When Sc3PtGa5 [P-62m] is calculated with r2SCAN, the theoretical band gap is 0.00 eV. When K2Pd3Se4 [Fmmm] is calculated with r2SCAN+D3(BJ), the lowest optical phonon at the zone centre (negative if imaginary) is 73.73 cm⁻¹. We ran HSE06+D3(BJ) on HfTiNb2Se8 [C2/m] and found that its theoretical band gap is 0.00 eV. We ran PBEsol on BaCaZnTe₃ [Cmcm, orthorhombic] and found that its volume is 31.9 Å³ per atom. We ran HSE06 on TiHf₂Ga [P4/mmm, tetragonal] (keeping the TiNb₂Ga lattice) and found that its density of states within about 0.2 eV of the Fermi level is 0.828 states/eV per atom. We ran PET-OMat-S (machine-learned potential) on HgInGaTe4 [I-4] and found that its volume is 35.3 Å³ per atom. When Bi₁₂SnO₂₀ [I23, cubic] is calculated with PBEsol, the hole mass (harmonic mean over directions) is 0.834 m_e, the shear modulus (Hill average) is 33.89 GPa, the Young's modulus (Hill average) is 85.06 GPa, the elastic constant C11 is 122.5 GPa and the elastic constant C12 is 25.58 GPa. When Al₂B₄N₅P [R3, rhombohedral] is calculated with N12, the theoretical smallest direct gap is 3.771 eV. When GaAl3N2P2 [P3m1] (+3% biaxial strain in the (0001) plane) is calculated with MACE-MPA-0 (machine-learned potential) (remark: without LO-TO splitting), the top optical phonon is 648 cm⁻¹. When SrIrZn₂ [R3m, rhombohedral] ((0001)-plane biaxial strain: -4.5%) is calculated with SCAN, the density of states within about 0.2 eV of the Fermi level is 0.432 states/eV per atom and the mean Fermi velocity is 3.990 10⁵ m/s. When Ga₅P₃As₂ [Imm2, orthorhombic] (keeping the Al₅P₃As₂ lattice) is calculated with M06-HF, the theoretical band gap is 5.85 eV. When unstrained GaAs0.4P0.6 (alloy, F-43m) is measured, the band gap is 2.1 eV (300 K). We ran PBEsol on CuZnBi [F4̄3m, cubic] and found that its density is 9.478 g/cm³, its mean distance to the nearest neighbour is 2.679 Å, its lattice constant a is 6.187 Å and its mean distance from the Zn site to its 4 nearest neighbours is 2.679 Å. We ran PBEsol on Mg₂BiSbO₆ [R3̄, rhombohedral] and found that its mean electron mass is 0.80 electron masses. We ran HSE06 on InAl₂P₃ [P3m1, trigonal] (under 3 GPa pressure) and found that its theoretical smallest direct gap is 2.956 eV. When AgTlTe₂ [C2/m, monoclinic] is calculated with r2SCAN, the theoretical band gap is 0.00 eV. When AgTlTe2 (phase not stated) is measured, the band gap is 0.6 eV. We ran rVV10 on NiAs-type TiSe ((112̄0)-plane biaxial strain: -2%) and found that its volume is 17.5 Å³ per atom. Measurements on unstrained TiSe (P63/mmc) find a volume of 17.06 Å³/atom (diffraction). We ran r2SCAN on Cd2Zn2SeTe3 [Cm] and found that its mean distance from the Cd site to its 4 nearest neighbours is 2.780 Å. When YScO₂H₂ [P4̄m2, tetragonal] is calculated with RPA@r2SCAN, the energy of formation is -2.42 eV per atom. When In₃GaAlP₅ [Cm, monoclinic] (under 4 GPa pressure) is calculated with GFN1-xTB (tight binding), the volume is 23.1 Å³ per atom. We ran PBEsol on AuAlSe₂ [C2/c, monoclinic] (remark: doubtful) and found that its mean electronic relative permittivity is 10.07 and its long-wavelength refractive index (mean over directions) is 3.174. When Hg₇Se₂Te₅ [R3m, rhombohedral] is calculated with N12, the energy of formation is -0.15 eV per atom. We ran PET-OMAD-S (machine-learned potential) on Zn₄SSe₃ [Cm, monoclinic] ((001)-plane biaxial strain: -0.5%) and found that its volume is 21.4 Å³ per atom. When NbVP [P-62m] is calculated with HISS, the density of states within about 0.2 eV of the Fermi level is 0.345 states/eV per atom. When PdAgSn₄ [P4/mmm, tetragonal] is calculated with MACE-MPA-0 (machine-learned potential), the elastic constant C44 is 14.17 GPa, the Poisson's ratio (Hill average) is 0.373, the longitudinal speed of sound in a polycrystal is 3.356 km/s, the transverse speed of sound in a polycrystal is 1.512 km/s and the elastic Debye temperature is 173.4 K. We ran PET-MAD-S 1.6 (machine-learned potential) on wurtzite MgTe (-3% uniaxial deformation along [112̄0], cell otherwise fixed) (remark: without LO-TO splitting) and found that its top optical phonon is 289 cm⁻¹. We ran LDA+SOC on NaLi₂Sb [R3m, rhombohedral] and found that its mean electron mass is 0.12 electron masses. When Sn₃Si₅ [R3m, rhombohedral] is calculated with MS1, the energy of formation is 0.21 eV per atom. When InGeSb [Cm] (on the lattice of InGeBi) is calculated with HSE06, the lowest optical phonon at the zone centre (negative if imaginary) is 29.45 cm⁻¹. We ran r2SCAN on CaF2-type PtAl₂ (applied [001]–[110] shear of +3.38%) and found that its lowest optical phonon at the zone centre (negative if imaginary) is 232.3 cm⁻¹. We ran AM05 on Pb₂SnSSe₂ [Imm2, orthorhombic] and found that its volume is 26.9 Å³ per atom. We ran SevenNet-l3i5 (machine-learned potential) on NaLa₂C₃O₉F [P6̄m2, hexagonal] and found that its bulk modulus is 86 GPa. When Y₂AgAuTe [P6̄m2, hexagonal] is calculated with r2SCAN, the density of states within about 0.2 eV of the Fermi level is 0.928 states/eV per atom, the shear modulus (Hill average) is 6.45 GPa, the Young's modulus (Hill average) is 18.75 GPa, the elastic constant C11 is 98.98 GPa, the elastic constant C12 is 72.77 GPa and the elastic constant C13 is 48.91 GPa.